cubic potassium calcium fluoride by PBE0@PBE => computed band gap 9.21 eV [measured: KCaF3 (Pnma): band gap = 10.86 eV]
infinite-layer CaCoO<sub>2</sub> (P4/mmm) by PBE+U => computed band gap 0.00 eV
trigonal N<sub>2</sub>ScY (P3m1), on the lattice of ScInN2 by DFT (PBEsol) => computed band gap 2.66 eV
Sn7Si5 (Cm) by r2SCAN+rVV10 => computed band gap 0.00 eV
Mn3AgN (P-4m2) by HSE03 => computed band gap 0.00 eV
triclinic BiLiO<sub>12</sub>V<sub>4</sub> (P-1), at 5 GPa by PBE0 => computed band gap 3.17 eV
defect chalcopyrite Al<sub>2</sub>CdTe<sub>4</sub>, -1.5% biaxial strain in the (001) plane by hybrid DFT (HSE06) => computed band gap 2.28 eV
SiO2 (I41/amd), at 8 GPa by HSE06@PBE => computed band gap 8.58 eV [measured: SiO2 (phase not stated) at ambient pressure: band gap = 9.0 eV (indirect)]
tetragonal BiO<sub>6</sub>ScSr<sub>2</sub> (P4/mmm) by DFT (r2SCAN) (remark: doubtful: so small a gap may close between the k-points) => computed band gap 0.02 eV
zinc-blende cadmium selenide (F-43m), +1% uniaxial strain along [110] by WC => computed band gap 0.48 eV [measured: unstrained CdSe (zincblende, F-43m): band gap = 1.7 eV (300 K)]
monoclinic Ge<sub>2</sub>InTaTe<sub>8</sub> (Cm) by PBE+D3(BJ) => computed band gap 0.00 eV
cubic LiSbTe<sub>2</sub> (Fd-3m) by PBE0@PBE => computed band gap 1.86 eV
cubic perovskite cesium germanium triiodide by HSE06@PBE => computed band gap 1.20 eV [measured: CsGeI3 (phase not stated): band gap = 1.6 eV (approximate value)]
tetragonal Ge<sub>2</sub>SrZn<sub>2</sub> (I4/mmm), at 0.5 GPa by BLYP => computed band gap 0.00 eV [measured: Ge2SrZn2 (I4/mmm) at ambient pressure: band gap = 0 eV (metallic, no gap)]
monoclinic Bi<sub>3</sub>N<sub>8</sub>V<sub>3</sub> (Pm), -2.4% uniaxial strain along [100], other dimensions held by DFT (PBEsol) => computed band gap 0.25 eV
3R-WS2 (R3m), at 3 GPa by LDA (VWN) => computed band gap 0.65 eV [measured: WS2 (3R, R3m) at ambient pressure: optical gap = 2.07 eV]